Simulation summary

## lacunar spinel GaV4S8 (F-43m)
BLYP results
V spin magnetic moment ms: 1.09 μ_B
lab value: GaV4S8 (R3m): ordered moment 0.3 μB (for V, the larger of two sites' moments, at 1.5 K, by neutron diffraction, on a powder)